BeCdZn2Te4 (#160) / DFT-PBEsol / frequency of the lowest Γ-point optical mode (negative values denote imaginary frequencies): 27.76 cm⁻¹
PdO2F2 (#2) / TASK / mh* (harmonic average over directions): 3.942 m_0
MoP (Pnma) / DFT-PBEsol / calculated E_gap: 0.00 eV; vs experimental value: MoP (P-6m2): band gap 0 eV (a metal, no gap)
AgIn3P2Te2 (#115) / DFT-PBEsol / volume: 29.0 Å³ per atom